{"compound": "hexagonal WMoSe4", "space_group": "P-6m2", "system": "-0.75% uniaxial strain parallel to [0001]", "method": "GW (G0W0 from PBE)", "calculated band gap [eV]": 1.13, "experiment": "Mo0.5W0.5Se2 (monolayer, P63/mmc): optical gap 1.63 eV (monolayer, 12 K, photoluminescence)"}
{"compound": "2H-AlN", "method": "PBE+D3", "calculated smallest direct gap [eV]": 4.036, "experiment": "band gap 5.9 eV (hexagonal, 293 K)"}